Computed values

- Cd2HgZnSe3S (space group Pmm2): Stillinger-Weber (force field) V/N 26 Å³ per atom
- Ni$_{2}$BaP$_{2}$ (space group I4/mmm, #139), at 3 GPa: optPBE-vdW V/N 18 Å³ per atom
- iron dioxide (space group P4$_{2}$nm, #102): DFT-r2SCAN V/N 9 Å³ per atom [observed: FeO2 (P1): volume 14.21 Å³/atom (diffraction)]
- chalcopyrite CuBSe$_{2}$ (space group I$\bar{4}$2d, #122), +0.5% biaxial strain in the (001) plane: r2SCAN+D3(BJ) V/N 17 Å³ per atom
- Zr6Zn4InSn (space group I4/mmm): DFT-PBEsol V/N 19 Å³ per atom
- AlNiCo$_{2}$ (space group P4/mmm, #123), at 3 GPa: DFT-PBEsol V/N 11 Å³ per atom
- Al$_{3}$BP$_{3}$As (space group Pmm2, #25), -1.5% biaxial strain in the (001) plane: MACE-MPA-0 (machine-learned potential) V/N 19 Å³ per atom
- 3R-WS2 (space group R3m): r2SCAN+rVV10 V/N 18 Å³ per atom [observed: volume 17.74 Å³/atom (diffraction)]
- lanthanum orthotantalate (space group P2/c, #13): PET-MAD-S 1.6 (machine-learned potential) V/N 14 Å³ per atom [observed: LaTaO4 (Cmc21): volume 13.72 Å³/atom (diffraction)]
- KMg2Cd2Sb3 (space group R-3m): DFT-PBEsol V/N 30 Å³ per atom
- ZnMoO4 (space group P2/c): LC-ωPBE V/N 11 Å³ per atom [observed: ZnMoO4 (P-1): volume 14.27 Å³/atom (diffraction)]
- SnMo$_{3}$Ti$_{3}$Ge (space group R3, #146): DFT-PBEsol V/N 16 Å³ per atom
- YAl2Ga2N5 (space group R3m): DFT-r2SCAN V/N 12 Å³ per atom
- ordered Mg$_{0.5}$Hg$_{0.25}$Zn$_{0.25}$S (space group P$\bar{4}$m2, #115): BEEF-vdW V/N 24 Å³ per atom
- AgYCaS$_{3}$ (space group C2/m, #12): SG4 V/N 21 Å³ per atom
- Ag$_{3}$CuMg$_{2}$Ca$_{6}$ (space group I4mm, #107): DFT-PBEsol V/N 26 Å³ per atom